First-principles data

We ran r²SCAN+rVV10 on InAg [No. 187] (-1% biaxial strain in the (11-20) plane) and found that its computed E_gap is 0.00 eV.
When Al5In2AsSb4P2 [No. 8] is calculated with r2SCAN, the hole effective mass (harmonic mean over directions) is 0.289 m₀.
We ran PBEsol on hexagonal nickel monotelluride (-1% biaxial strain in the (0001) plane) and found that its strain perpendicular to the (0001) plane is 0.979 %.
We ran LDA on Ag2TaTi [No. 10] and found that its E_form is 0.18 eV per atom.
We ran HSE06@PBE on HfGe4SiN8 [No. 160] and found that its computed E_gap is 3.13 eV.
When InSc2N3 [No. 164] is calculated with HSEsol, the computed E_gap is 2.08 eV.
When Ba2SrTi3O9 [P4/mmm] (-4.5% uniaxial strain along [100], other dimensions held) is calculated with r2SCAN, the electron effective mass is 0.62 m₀.
We ran PBEsol on CdCu [No. 221] and found that its density of states within about 0.2 eV of the Fermi energy is 0.257 states/eV per atom and its avg. Fermi velocity v_F is 13.99 10⁵ m/s.
When TaSi2C3 [P3m1] is calculated with PW91 (remark: doubtful: it includes the strain energy of another functional's geometry), the E_form is -0.10 eV per atom.
When a two-dimensional crystal of SnSSe (+2.25% uniaxial strain in its plane, at right angles to a shortest lattice vector, other dimensions held) is calculated with MS2, the electron affinity is 5.33 eV.
When Mg3GeO4 [No. 8] is calculated with LDA, the computed E_gap is 1.99 eV.
When ZrFe6Ge6 [P6/mmm] (-1.2% biaxial strain in the (11-20) plane) is calculated with LDA (VWN), the net spin moment is 0.62 μ_B/atom.
When Ta2Ni [No. 225] (-1.6% uniaxial strain along [001]) is calculated with PBEsol, the volume per atom is 16.9 Å^3/atom. When unstrained Ta2Ni (I4/mcm) is measured, the volume is 15.69 Å³/atom (diffraction).
We ran r2SCAN on WTiN [No. 157] (-2.4% biaxial strain in the (0001) plane) and found that its density of states within about 0.2 eV of the Fermi energy is 0.373 states/eV per atom.
We ran PBEsol on AuSbS2 [P3m1] (at 0.5 GPa) and found that its unit-cell parameter a is 4.446 Å, its cell length c is 5.826 Å, its volumetric mass density is 6.373 g/cc, its average nearest-neighbor distance is 2.434 Å, its shortest S–neighbor distance in the first coordination shell is 2.433 Å and its longest S bond length in the first coordination shell is 2.626 Å.
We ran vdW-DF-cx on indium oxide bromide [No. 59] (+4.5% uniaxial strain along [010], other dimensions held) and found that its strain energy per atom is 12.24 meV atom⁻¹ and its uniaxial stress (tension positive) is 3.754 GPa.
When CuVBr2F [No. 10] (at 2.5 GPa) is calculated with PBEsol+U, the maximum spin magnetic moment on a single atom is 2.683 μB.
When ordered Sn0.75Si0.25O2 [No. 65] (at 15 GPa) is calculated with HSE06, the computed minimum direct band gap is 3.613 eV.
We ran PBEsol on zirconium silicon telluride [No. 129] (on the lattice of ZrSiSe) and found that its average nearest-neighbor distance is 2.685 Å and its average distance from the Te site to its 9 nearest neighbors is 3.013 Å.
We ran PBE on Mo3VP4 [No. 25] (+1% uniaxial strain along [001]) and found that its unit-cell parameter a is 3.210 Å, its lattice constant b is 6.359 Å, its cell length c is 5.632 Å, its volumetric mass density is 6.684 g/cc, its average nearest-neighbor distance is 2.436 Å and its shortest P–neighbor distance in the first coordination shell is 2.421 Å.
We ran PBEsol on rock-salt vanadium(IV) carbide and found that its volumetric mass density is 5.983 g/cc, its average nearest-neighbor distance is 2.060 Å, its unit-cell parameter a is 4.119 Å and its average distance from the V site to its 6 nearest neighbors is 2.060 Å. Experiment gives it a density of 5.8 g/cm³ and a = 4.154 Å.
We ran EAM (force field) on Pd3Co11 [No. 156] (-2.4% biaxial strain in the (0001) plane) and found that its strain energy per atom is 14.87 meV atom⁻¹ and its mean biaxial stress (tension positive) is -8.690 GPa.
When ordered Hf1.5Ti0.5NbN3 [No. 164] (-0.75% biaxial strain in the (0001) plane) is calculated with r2SCAN, the density of states within about 0.4 eV of the Fermi energy is 0.353 states/eV per atom, the strain energy per atom is 2.000 meV atom⁻¹ and the mean biaxial stress (tension positive) is -3.852 GPa.
When NbZrN2 [P-6m2] is calculated with PBE, the volume per atom is 11.4 Å^3/atom.
We ran vdW-DF-C09 on ordered Ba0.5Sr0.5TiO3 [No. 6] (at 6 GPa) (remark: doubtful) and found that its hole effective mass (harmonic mean over directions) is 1.092 m₀.
When Sr2SnNbO6 [P4/mmm] is calculated with PBEsol, the density of states within about 0.2 eV of the Fermi energy is 0.337 states/eV per atom.
We ran LDA on ordered Mg0.5Zn0.5O [No. 166] (remark: without LO-TO splitting) and found that its highest phonon wavenumber at q = 0 (without LO–TO splitting) is 553 cm^-1.
We ran PBE0@PBE on cubic barium metastannate [No. 221] and found that its computed minimum direct band gap is 3.729 eV. Experimentally, it has a smallest direct gap of 3.57 eV (cubic perovskite, single crystal, 300 K, STEM-EELS).
When wurtzite cadmium(II) telluride [No. 186] is calculated with PET-OMAD-S (machine-learned potential), the Hill shear modulus is 13.05 GPa, the E_Hill is 35.34 GPa, the C11 is 57.93 GPa, the C12 is 33.95 GPa, the C13 is 27.89 GPa and the C33 is 68.59 GPa. When CdTe (F-43m) is measured, the shear modulus is 14.2 GPa. When CdTe (zincblende, F-43m) is measured, the Young's modulus is 37 GPa.
When a two-dimensional crystal of ordered Zn0.5Hg0.5Br2 (+1.2% biaxial strain in its plane) is calculated with HSE06@PBE, the electron affinity is 4.36 eV.
When Al2Hf3Ba3P2 [No. 115] is calculated with SevenNet-l3i5 (machine-learned potential) (remark: doubtful: it relaxed to a cell whose proportions differ from the given one's by over 8%; without LO-TO splitting), the highest phonon wavenumber at q = 0 (without LO–TO splitting) is 308 cm^-1.
We ran PBEsol on a two-dimensional crystal of chromic iodide and found that its unit-cell parameter a is 6.815 Å, its average nearest-neighbor distance is 2.689 Å, its geometric thickness (center to center of the outermost atoms) is 3.083 Å, its shortest Cr–neighbor distance in the first coordination shell is 2.689 Å and its longest Cr bond length in the first coordination shell is 2.689 Å.